First-principles data

According to vdW-DF3-opt2, CsBi3Se5 (Pnma) has a formation energy of -0.59 eV/atom.
According to DFT-LDA, orthorhombic Cu3PS4 (Pmn2_1) has a formation energy of -0.36 eV/atom.
At the r2SCAN+rVV10 level, Pt2Al3 (P-3m1) shows a formation energy of -1.05 eV/atom. When it is measured, the formation enthalpy is -475 kJ/mol (quoted from the de Boer and Pretorius compilations).
According to revPBE+D3, beta-MoMgO4 (C2/m) (remark: D3 may have made this false) has a formation energy of -2.25 eV/atom. When it is measured, the formation enthalpy is -2.384 eV/atom (298 K).
At the RPA level, trigonal MnBr2 (P-3m1) (at the r2SCAN+U+rVV10 geometry) (remark: from α-Mn) shows a formation energy of -1.32 eV/atom. As measured, MnBr2 (P-3m1) has a formation enthalpy of -92 kcal/mol (298 K, from Mn(s) and liquid Br2, evaluated from literature data).
At the HSE06+D3 level, skutterudite RhAs3 shows a formation energy of -0.61 eV/atom.
At the r2SCAN+rVV10 level, cubic GaZrPd2 (Fm-3m) shows a formation energy of -0.75 eV/atom.
According to MACE-MPA-0 (a learned potential that was trained on PBE), at its own relaxed structure and not DFT's, tetragonal Ga3Fe (P4_2/mnm) has a formation energy of -0.22 eV/atom. As measured, it has a formation enthalpy of -99.2 kJ/mol (powder, 298 K, direct synthesis calorimetry).
According to PET-OMat (a learned potential that was trained on PBE), at its own relaxed structure and not DFT's, C15 Al2Yb has a formation energy of -0.51 eV/atom.
According to r2SCAN meta-GGA, 2MC-Sb5O7I has a formation energy of -1.30 eV/atom.
At the vdW-DF2 level, scheelite YLiF4 shows a formation energy of -4.10 eV/atom.
At the HSE06, corrected for spin-orbit coupling level, TlBiTe2 (R-3m) shows a formation energy of -0.25 eV/atom.
According to r2SCAN+rVV10, monoclinic ZnB12O24H10 (P2_1/c) has a formation energy of -2.09 eV/atom.
At the r2SCAN0 level, permingeatite (Cu3SbSe4) shows a formation energy of -0.34 eV/atom. Experimentally, Cu3SbSe4 (I-42m) has a formation enthalpy of -178.6 kJ/mol (powder, 298 K, EMF).
According to revPBE, hexagonal Laves phase Fe2Sc (P6_3/mmc) has a formation energy of -0.24 eV/atom.
According to HSE06+D3, Ni4B3 (Pnma) has a formation energy of -0.30 eV/atom. In the lab, it shows a formation enthalpy of -179.1 kJ/mol (orthorhombic, 298 K).
According to GGA-PBEsol, matlockite-type BiOI has a formation energy of -1.01 eV/atom.
According to LAK, cubic WNa2O4 (Fd-3m) has a formation energy of -2.44 eV/atom. In experiments on it, the formation enthalpy is -1547 kJ/mol (cubic, 298 K).
At the vdW-DF-cx level, rutile-type OsO2 shows a formation energy of -0.99 eV/atom. Experimentally, OsO2 (P42/mnm) has a formation enthalpy of -70.4 kcal/mol (298 K).
According to r2SCAN+D3, A15 IrNb3 has a formation energy of -0.48 eV/atom.
At the vdW-DF2 level, monoclinic Nb2Cs3AsSe11 (Cc) shows a formation energy of -0.80 eV/atom.
According to rev-vdW-DF2, Li2In2SiSe6 (Cc) has a formation energy of -0.74 eV/atom.
At the HSEsol level, rutile SnO2 shows a formation energy of -1.78 eV/atom. Experimentally, SnO2 (P42/mnm) has a formation enthalpy of -577.63 kJ/mol (tetragonal, 298 K).
At the rVV10 level, hexagonal Al3Ni2Ce (P6/mmm) shows a formation energy of -0.61 eV/atom.